* CdSO3 [P21/c]: r2SCAN meta-GGA crystallographic density D_x 4.60 g/cm3, decomposition energy (negative if stable) 106 meV atom⁻¹, cohesive energy E_c 3.86 eV per atom
* CsBaAu3Sb2 [R-3m, #166]: HSE06 hybrid DFT calculated energy band gap 0.31 eV
* NiMn(HF2)2F2 [P21/c]: r²SCAN+U, quasi-harmonic to first order orientation-averaged CLTE at 300 K calculated with r²SCAN+U 23.6 ppm/K, mean Grüneisen coefficient at 300 K using Hubbard-corrected r2SCAN 0.68, r2SCAN+U thermal pressure coefficient at 300 K 1.70 MPa/K
* NaAlS2 [C2/c, #15]: HSE06 hybrid DFT calculated energy band gap 4.37 eV
* Ca5SnBr6 [C2/m, #12]: r²SCAN+rVV10 formation energy from the elements -1.89 eV per atom
* NaLuOsH6 [F-43m, #216]: r2SCAN meta-GGA V/N 9.2 Å³ per atom
* Ta6Ga2CN [Fm-3m]: r2SCAN meta-GGA total magnetic moment per atom 0.14 μB per atom
* SrAlGeH [P3m1, #156]: HSE06 hybrid DFT calculated energy band gap 1.22 eV
* AgRhF4 [P-421m, #113]: r²SCAN+rVV10 V/N 14.2 Å³ per atom
* NaCrTiO4 [P2/m, #10]: r2SCAN meta-GGA V/N 11.8 Å³ per atom
* ScB3C3 [Pm-3n, #223]: GGA-PBE V/N 7.5 Å³ per atom
* Cs3NaSe [Pm-3m, #221]: GGA-PBE formation energy from the elements -0.58 eV per atom
* CaCu(CO3)2 [P21/c, #14]: r2SCAN meta-GGA crystallographic density D_x 3.45 g/cm3, decomposition energy (negative if stable) 11 meV atom⁻¹, cohesive energy E_c 5.61 eV per atom
* Lu3SeSF5 [R3m, #160]: G0W0 with spin-orbit coupling calculated energy band gap 4.06 eV
* NaCu4Sb2 [R-3m, #166]: r2SCAN meta-GGA formation energy from the elements -0.12 eV per atom
* FeSi2 [P4/mmm, #123]: r2SCAN meta-GGA V/N 12.2 Å³ per atom; vs lab value: volume = 12.47 Å³/atom (diffraction)
* ScHfCoAs2 [R3m, #160]: r2SCAN meta-GGA total magnetic moment per atom 0.00 μB per atom
* NaMoReO6 [P4/nmm, #129]: GGA-PBE total magnetic moment per atom 0.00 μB per atom
* ThNi [Pnma, #62]: r2SCAN meta-GGA formation energy from the elements -0.32 eV per atom
* ZrTiSi [P-62m, #189]: r2SCAN meta-GGA V/N 17.6 Å³ per atom
* Ni5Be3 [P4/mmm, #123]: r2SCAN meta-GGA V/N 9.2 Å³ per atom
* hexagonal Na3P [P63/mmc, #194]: HSE06 hybrid DFT calculated minimum direct band gap 1.10 eV
* LiAl(SO4)2 [P-4], gap: HSE06, wavelength: 589, thickness: 500: r2SCAN meta-GGA calculated Kane energy E_P of the lowest direct interband transition 0.00 eV
* 3C-GeC: r2SCAN meta-GGA V/N 11.9 Å³ per atom
* Li2CuF4 [P2/c, #13]: r2SCAN meta-GGA crystallographic density D_x 3.48 g/cm3, decomposition energy (negative if stable) 31 meV atom⁻¹, cohesive energy E_c 4.08 eV per atom
* K2Ca8O9 [R-3m, #166]: r2SCAN meta-GGA V/N 16.3 Å³ per atom
* IO2 [Fdd2, #43]: evGW0 from PBE minimum direct band gap (evGW0) 4.00 eV
* Pa2As3 [P4/nmm]: r2SCAN meta-GGA formation energy from the elements -1.10 eV per atom
* Li3Mg2Ti2B2 [P-6m2]: r2SCAN meta-GGA total magnetic moment per atom 0.00 μB per atom
* Cs2CdSnPo4 [I-42m, #121]: r²SCAN+rVV10 V/N 41.0 Å³ per atom
* ScO(NH2) [Pmmn, #59]: r²SCAN+rVV10 V/N 9.8 Å³ per atom
* Rb4Fe3Cl12 [I4/mmm, #139]: HSE06 hybrid DFT maximum magnetic moment on an individual atom 4.03 μ_B, saturation magnetisation μ_0M_s 0.00 T